DFT results

| crystal | space group | system | functional | remark | ω$_{max}$(Γ) [1/cm] | experiment |
|---|---|---|---|---|---|---|
| AuPS$_{2}$ | #6 | ε$_{biax}$ = +1% in the (100) plane | rVV10 | without LO-TO splitting | 548 | - |
| Y$_{2}$C electride | #166 | +1.6% (0001) biaxial strain, out-of-plane dimension fixed | HSE12s | without LO-TO splitting | 384 | - |
| Ga2Al2P3Sb | R3m | - | LDA | without LO-TO splitting | 444 | - |
| Al$_{7}$AsSb$_{6}$ | #160 | - | r2SCAN | without LO-TO splitting | 359 | - |
| NbRu$_{2}$Pt | #123 | applied [100]–[001] shear of +2.25% | PBEsol | without LO-TO splitting | 219 | - |
| Mg$_{2}$Co$_{3}$Ga | #166 | ε$_{biax}$ = +2% in the (0001) plane | r2SCAN | without LO-TO splitting | 319 | - |
| SrSc2In3 | P4/mmm | - | PET-MAD-S 1.6 (machine-learned potential) | without LO-TO splitting | 187 | - |
| SeTe$_{2}$ | #1 | - | r2SCAN+D3(BJ) | doubtful: the cells may differ in a second way, such as a distortion that only some of them made, so their differences needn't come from the stated change; without LO-TO splitting | 178 | - |
| CdZnGeO4 | Imma | - | r2SCAN | without LO-TO splitting | 646 | - |
| HfNb3Si2C6 | P3m1 | on the lattice of HfTi3Si2C6 | PBEsol | without LO-TO splitting | 767 | - |
| Be2Mg2Se3Te | R3m | +2% uniaxial strain along [1-100] | PBEsol | without LO-TO splitting | 543 | - |
| MgScTa | #156 | - | PBEsol | without LO-TO splitting | 258 | - |
| CdZn$_{3}$O$_{4}$ | #25 | - | PET-OMat-S+D3(BJ) (machine-learned potential) | without LO-TO splitting | 520 | - |
| GaBiSe | #11 | at the lattice parameters of AlBiSe | HSE06+D3(BJ) | without LO-TO splitting | 269 | - |
| Sn$_{5}$S$_{4}$Se | #166 | - | r2SCAN | without LO-TO splitting | 224 | - |
| W$_{2}$Ti$_{2}$Si$_{3}$Ge | #6 | - | PBEsol | without LO-TO splitting | 419 | - |
| Co$_{2}$NiAl | #123 | at 3 GPa | r2SCAN | without LO-TO splitting | 364 | - |
| rock-salt InAs | Fm-3m | +2% biaxial strain in the (001) plane | PBEsol | without LO-TO splitting | 140 | unstrained InAs (F-43m): highest zone-centre phonon = 217 cm⁻¹ (at room temperature, by Raman scattering) |
| CoNiCu | #107 | - | EAM (force field) | without LO-TO splitting | 270 | - |
| Cd$_{3}$Zn$_{4}$O$_{7}$ | #160 | - | r2SCAN | without LO-TO splitting | 585 | - |
| CaF2-type PtAl$_{2}$ | - | under uniaxial strain of +1.2% in the [111] direction | rev-vdW-DF2 | without LO-TO splitting | 289 | - |
| TaWMo$_{2}$ | #12 | - | HSE06 | without LO-TO splitting | 257 | - |
| CrFeCoGa | #216 | at the lattice parameters of CrFeCoSi | PET-OMat-S (machine-learned potential) | without LO-TO splitting | 296 | - |
| PdGe | P213 | - | optB88-vdW | without LO-TO splitting | 162 | - |